SnGeO4 (space group Cmmm), +3% biaxial strain in the (001) plane, other dimensions held by DFT (PBEsol) => strain energy 23.44 meV/atom, half-trace of the in-plane stress tensor (compression negative) 10.91 GPa
Sc2TiBiO6 (space group R3) by DFT (PBE) => total magnetic moment per atom 0.10 μB/atom
Cr (space group Im-3m, cubic) by DFT (PBEsol) => C44 115.2 GPa, Voigt-Reuss-Hill Poisson ratio ν_VRH 0.283, polycrystalline longitudinal sound velocity 7.843 km s⁻¹, transverse wave speed c_T in a polycrystalline solid 4.313 km s⁻¹, Debye temperature (elastic) 640.1 K; vs experimental value: C44 99 GPa (bcc, 298 K), Poisson's ratio 0.21 (isotropic), longitudinal speed of sound 6.608 km/s (polycrystal, 293 K), transverse speed of sound 4.01 km/s, Debye temperature 630 K (low-temperature value)
CsO3Cl (space group Pnma, orthorhombic), biaxial ε_∥ = +2.4%, (001) plane by DFT (PBEsol) => hole effective mass m_h* harmonically averaged over directions 4.585 m_0, strain energy 0.333 meV/atom, half-trace of the in-plane stress tensor (compression negative) 0.280 GPa
H2CdSiO4 (space group Pm) by MACE-MPA-0 (machine-learned potential) => lowest zone-centre optic mode frequency (negative when imaginary) 139.9 1/cm
ordered W0.25Mo0.75O3, nanosheet, isotropic in-plane strain of -1% by r2SCAN meta-GGA => computed direct gap E_g,dir 2.651 eV
AlLiI4, nanosheet by r2SCAN+rVV10 (remark: doubtful: it includes the strain energy of another functional's geometry) => ΔH_f -1.11 eV atom⁻¹
Ga2In3BN6 (space group Amm2) by GFN1-xTB (tight binding) => lowest zone-centre optic mode frequency (negative when imaginary) -490.1 1/cm
SnSi2N4 (space group Imma, orthorhombic) by GFN1-xTB (tight binding) (remark: without LO-TO splitting) => highest optical phonon frequency at Γ 792 1/cm
Co8FeTi3 (space group P6_3mc, hexagonal) by DFT (PBE) => average volume per atom 12.1 Å^3/atom
cubic perovskite CsCaCl3 (space group Pm-3m) by DFT (PBE) => lattice parameter along the a axis 5.465 Å, density 2.842 g/cm^3, avg. NN distance r_NN 2.959 Å, shortest bond length from Ca to its first coordination sphere 2.732 Å, longest Ca–neighbour distance in the first coordination sphere 2.732 Å; vs experimental value: a = 5.396 Å (perovskite), density 2.9 g/cm³
Ti (space group Im-3m, cubic), pressurized to 1.5 GPa by DFT (PBEsol) => average volume per atom 16.3 Å^3/atom; vs experimental value: Ti (Im-3m) at ambient pressure: volume 17.68 Å³/atom (298 K, diffraction)
SnZrS4 (space group P-4m2, tetragonal) by DFT (PBEsol) => average volume per atom 21.0 Å^3/atom
InLiCs2Cl6 (space group Fm-3m, cubic) by DFT (PBE) => lowest zone-centre optic mode frequency (negative when imaginary) 48.04 1/cm
CuFeMg2Sb2 (space group Pnma, orthorhombic) by DFT (PBE) => average volume per atom 19.6 Å^3/atom
FeSbO4 (space group F222), +1.6% biaxial strain in the (100) plane by r2SCAN+rVV10 => largest atomic spin magnetic moment 3.845 Bohr magnetons
InGaSeTe (space group R3m), -2% biaxial strain in the (0001) plane by PBE+D3(BJ) (remark: without LO-TO splitting) => highest optical phonon frequency at Γ 254 1/cm
low quartz (SiO2), biaxial ε_∥ = +1%, (0001) plane by r2SCAN+D3(BJ)-ATM => lowest zone-centre optic mode frequency (negative when imaginary) 128.9 1/cm, ε_∞ (isotropic average) 2.383, long-wavelength refractive index n_∞ averaged over polarisation directions 1.544, n_e − n_o 0.006; vs experimental value: unstrained SiO2 (quartz (amethyst), P3121): size of the birefringence 0.009 (single crystal); unstrained SiO2 (quartz, P3121): refractive index 1.5 (at 2000 nm); unstrained SiO2 (α-quartz, P3121): electronic permittivity 2.4
Ag2CuSn (space group P21/m) by PET-OMAD-S (machine-learned potential) (remark: without LO-TO splitting) => highest optical phonon frequency at Γ 182 1/cm
Ni7Co2Fe3 (space group P-4m2, tetragonal), (001)-plane biaxial strain: +2.4%, cell clamped out of plane by DFT (PBEsol) => total magnetic moment per atom 1.34 μB/atom
ZnSiN2 (space group P3m1, trigonal), +0.8% [1-100] uniaxial strain by HSE06@PBE => computed E_g 2.18 eV
elpasolite YLiCs2Cl6 (space group Fm-3m, cubic), biaxial ε_∥ = -0.5%, (110) plane by DFT (PBE) => density 3.212 g/cm^3, avg. NN distance r_NN 2.860 Å, shortest bond length from Y to its first coordination sphere 2.644 Å, longest Y–neighbour distance in the first coordination sphere 2.645 Å, ε_⊥ (normal to the (110) plane) 0.369 %; vs experimental value: unstrained YLiCs2Cl6 (Fm-3m): density 3.31 g/cm³
α-GeS, biaxial ε_∥ = +1%, (100) plane by rSCAN => conduction-band effective mass 0.28 m_0
AlTiBi2O6 (space group P4/mmm, tetragonal) by PET-OMAD-S (machine-learned potential) => average volume per atom 11.4 Å^3/atom
Fe2InAgTe4 (space group I-42m, tetragonal), biaxial ε_∥ = -0.75%, (001) plane by DFT (PBEsol) => density of states within about 0.2 eV of the Fermi energy 0.895 states/eV per atom, half-trace of the in-plane stress tensor (compression negative) -0.305 GPa
PdPt2Fe9 (space group P4/mmm, tetragonal) by DFT (PBE) => ΔH_f -0.02 eV atom⁻¹
cubic SrTiO3 (space group Pm-3m), -3% uniaxial strain along [111] by DFT (PBEsol) => hole effective mass m_h* harmonically averaged over directions 1.151 m_0, strain energy 9.954 meV/atom, axial stress under uniaxial loading (tensile positive) -8.887 GPa
CO2 (space group P6222) by DFT (PBEsol) (remark: without LO-TO splitting) => highest optical phonon frequency at Γ 1241 1/cm; vs experimental value: CO2 (alpha-CO2 (cubic), Pa-3): highest zone-centre phonon 2344 cm⁻¹ (film, 65 K, infrared transmission spectroscopy)
Cu4InGa3O8 (space group P-3m1), +1% biaxial strain in the (10-10) plane by DFT (PBEsol) => conduction-band effective mass 0.51 m_0
HfMoO5 (space group Cm), Cm order with 71% unlike pairs by DFT-LDA (remark: doubtful) => hole effective mass m_h* harmonically averaged over directions 2.530 m_0
InGa3N3Sb (space group Pmm2), -0.8% uniaxial strain along [100] by DFT (PBE) => average volume per atom 16.1 Å^3/atom
InAgAsCl (space group P3m1, trigonal), biaxial ε_∥ = -2%, (0001) plane by PET-MAD-S 1.6 (machine-learned potential) (remark: without LO-TO splitting) => highest optical phonon frequency at Γ 244 1/cm